First-principles data

## Mg15Hf48FeN16 [Fmm2]
r²SCAN results
calculated electronic band gap: 0.00 eV

## Pb2HfTiO6 [I4mm]
HSE results
calculated electronic band gap: 3.43 eV

## Cd2SnSiP4 [I-4], start: r²SCAN
GW (G0W0@r2SCAN) results
calculated electronic band gap: 1.98 eV

## AgZn2AlSe4 [I-42m]
HSE results
calculated electronic band gap: 2.26 eV

## II-Ni4Nb2O9
r2SCAN+U results
calculated electronic band gap: 2.83 eV

## RbBi4Se7 [C2/m]
HSE results
calculated electronic band gap: 1.36 eV

## ordered Mg0.5Hg0.5Se [P-4m2]
G0W0 with spin-orbit coupling results
calculated electronic band gap: 1.75 eV

## Ge3Te2Se [P-3m1]
r2SCAN+rVV10 results
calculated electronic band gap: 0.16 eV

## Ag2CuPTe4 [I-4]
HSE results
calculated electronic band gap: 0.48 eV

## Ca3PbSe4 [R-3m]
HSE results
calculated electronic band gap: 2.51 eV

## BiScTeO6 [P-31c]
HSE results
calculated electronic band gap: 3.50 eV

## La2AlS [Cmcm]
HSE results
calculated electronic band gap: 0.00 eV

## BiCuOSe [P4/nmm]
HSE results
calculated electronic band gap: 1.14 eV
experimental value: band gap = 0.82 eV (powder, infrared diffuse reflectance)

## TiW7S16 [R3m]
HSE06+D3 results
calculated electronic band gap: 0.00 eV

## Ba2MgC6O6N6 [R-3]
HSE results
calculated electronic band gap: 5.69 eV

## AgZnGaTe3 [Cm], start: r²SCAN
GW (G0W0@r2SCAN) results
calculated electronic band gap: 1.11 eV

## TlHoS2 [R-3m]
HSE results
remark: 4f levels left out
calculated electronic band gap: 1.98 eV

## Ca27(SO)(O2)26 [I4mm]
HSE results
calculated electronic band gap: 4.24 eV

## Ag16BiGa7B8S32 [P1], NSP calculation
r2SCANh results
calculated electronic band gap: 2.29 eV

## BaRu2B2 [I4/mmm]
HSE results
calculated electronic band gap: 0.00 eV

## YBi15O24 [P1]
r2SCANh results
calculated electronic band gap: 3.46 eV

## cubic BaZrO3
an optimally tuned hybrid with spin-orbit coupling results
calculated electronic band gap: 5.28 eV
experimental value: band gap = 5.1 eV (powder, UV-vis diffuse reflectance)

## K2Nb3F9 [P-1]
HSE results
calculated electronic band gap: 2.25 eV

## PbSeO4 [P21/c]
r2SCAN+rVV10 results
calculated electronic band gap: 4.02 eV
experimental value: band gap = 4.3 eV (powder, diffuse reflectance)

## Au3(NO2)4(NO3)16As [P-1]
HSE06+D3 results
calculated electronic band gap: 3.38 eV

## Ca5P8 [C2/m]
r²SCAN results
calculated electronic band gap: 1.41 eV

## BaAu2S2 [I41/amd]
HSE results
calculated electronic band gap: 2.47 eV
experimental value: optical gap = 2.49 eV (at an unstated temperature)

## BiSb3Te6 [R3m]
HSE results
calculated electronic band gap: 0.54 eV
experimental value: BiSb3Te6 (alloy, R-3m): band gap = 0.17 eV (FTIR absorption edge)

## SrZn(SO3)2 [P21/c]
r²SCAN results
calculated electronic band gap: 5.54 eV

## MoPd4 [R-3m]
r2SCAN+rVV10 results
calculated electronic band gap: 0.00 eV

## GeTeCl2 [Pnna]
HSE results
calculated electronic band gap: 1.88 eV

## TiNbMo [Fmm2]
r²SCAN results
calculated electronic band gap: 0.00 eV